First-principles data

DFT (r2SCAN) gives CsLuHf2O6 in Amm2 (at 1.5 GPa) a mean atomic volume of 14.0 Å³ per atom.
DFT (PBEsol) predicts that MgScS2I in No. 119 has a mean atomic volume of 26.2 Å³ per atom.
PBE+D3 gives otavite (CdCO3) ((10-10)-plane biaxial strain: -3.6%) a mean atomic volume of 11.4 Å³ per atom. Experimentally, unstrained CdCO3 (R-3c) has a volume of 11.39 Å³/atom (diffraction).
MACE-MPA-0 (machine-learned potential) predicts that 1H-CaAlSi ((0001)-plane biaxial strain: +0.5%) has a mean atomic volume of 22.5 Å³ per atom.
DFT (PBE) gives Pb2AlNbO6 in No. 123 ([110] axis strained uniaxially by +2%) a mean atomic volume of 12.7 Å³ per atom.
SevenNet-l3i5 (machine-learned potential) predicts that Mg7La in No. 123 ((001)-plane biaxial strain: -1%) has a mean atomic volume of 25.4 Å³ per atom.
DFT (r2SCAN) gives Ag in No. 166 a mean atomic volume of 17.3 Å³ per atom. As measured, Ag (Fm-3m) has a volume of 17.05 Å³/atom (293 K, diffraction).
DFT (PBE) predicts that ordered In0.5Ga0.25Al0.25N in No. 7 has a mean atomic volume of 13.5 Å³ per atom.
MACE-MPA-0 (machine-learned potential) predicts that SrZr3O6 in No. 123 has a mean atomic volume of 14.5 Å³ per atom.
PET-MAD-S 1.6 (machine-learned potential) predicts that Na2AuP in Cmcm (+1% uniaxial strain along [001]) has a mean atomic volume of 21.6 Å³ per atom.
PBE+D3(BJ) predicts that GaB5N3Sb3 in C2 (at 6 GPa) has a mean atomic volume of 15.0 Å³ per atom.
PET-OMat-S (machine-learned potential) predicts that NaBiSe2 in R-3m has a mean atomic volume of 27.6 Å³ per atom.